Compound	Symmetry	System	Functional	Remark	Result	experiment
Rb3RhCl2F4	C2/m, No. 12	-	GGA-PBEsol	-	E_f -2.06 eV per atom	-
TaMo3S7Se	P3m1, No. 156	P at the Se position (P_{Se}), 1/4 substitution	r2SCAN+D3(BJ)+SOC	-	density of states within about 0.4 eV of the Fermi energy 0.266 states/eV per atom	-
MgPd6Zn5	Cmmm, No. 65	neutral Zn vacancy (V_{Zn}) (site 2 of 3), supercell of 36 atoms	r²SCAN	-	density of states within about 0.4 eV of the Fermi energy 0.226 states/eV per atom	-
BaY2O4	Cmcm	neutral Y vacancy, 28-atom cell, from the pure elements	HSE	doubtful: it includes the strain energy of another functional's geometry	formation enthalpy 12.96 eV	-
PuSb	Fm-3m	-	r²SCAN	-	magnetic moment per atom 2.51 μB per atom	saturation moment per atom = 0.34 μB (single crystal, 5 K, SQUID magnetization)
Ca6Pd2Ge	P-62m, No. 189	-	HSE	doubtful: it includes the strain energy of another functional's geometry	E_f -0.54 eV per atom	-
RbKZn2P2	P-3m1, No. 164	(11-20) facet, d_slab = 6.1 Å	HSE	-	electron affinity 2.43 eV	-
Hf4RuRh3	I4/mmm, No. 139	(100) facet, d_slab = 4.5 Å	HSE	-	electron work function 3.94 eV	-